Calculated properties

Compound, Symmetry, System, Method, Remark, Result, experiment
Fe₂Ga₂S₅, P3̄m1, "+2.4% uniaxial deformation along [112̄0], cell otherwise fixed", r2SCAN+rVV10, not the ground state; without LO-TO splitting, highest optical phonon frequency at Γ 435 cm-1, -
BaSrNb₄O₁₂ (SBN50), P2/m, -, HSE06 hybrid DFT, -, average distance d_avg from Ba to the 10 nearest atoms 2.827 angstrom; average distance d_avg from Sr to the 10 nearest atoms 2.787 angstrom, -
In₃PAs₂, I4̄m2, -, DFT (PBEsol), -, bulk modulus 59 GPa, -
Ru₂Ti₂CN, Pm, -, DFT (PBEsol), doubtful: it relaxed to a cell whose proportions differ from the given one's by over 8%; without LO-TO splitting, highest optical phonon frequency at Γ 695 cm-1, -
CrGe₄, Im3̄m, -, MACE-MPA-0 (machine-learned potential), -, ΔE_f 0.15 eV per atom, -
RbNaTeI₆, P312, -, r2SCAN meta-GGA, -, calculated energy band gap 2.26 eV, -
wurtzite H₄NF, -, at 9 GPa, TPSSh, -, calculated smallest direct gap 7.889 eV, -
WPdNi₂, I4̄m2, -, MACE-MPA-0 (machine-learned potential), -, elastic tensor component C44 126.7 GPa; VRH Poisson's ratio 0.331; v_L (polycrystal) 5.294 km/s; transverse elastic wave velocity in the polycrystal 2.663 km/s; θ_D from elastic constants 377.1 K, -
orthorhombic NiGe, Pnma, +0.8% biaxial strain in the (010) plane, HSE06 hybrid DFT, -, volume per atom 13.2 Å3/atom, unstrained NiGe (Pnma): volume 13.40 Å³/atom (diffraction)
YSc₂Al₃N₆, P3m1, -, PET-OMAD-S (machine-learned potential), -, bulk modulus 214 GPa, -
K5AuO2Te, P4/mmm, -, DFT (PBEsol), -, electron band mass 0.93 m_0, -
PbBrI, R3̄m, at 3 GPa, r2SCAN+D3(BJ), -, lowest zone-centre optic mode frequency (negative when imaginary) 26.75 cm-1, -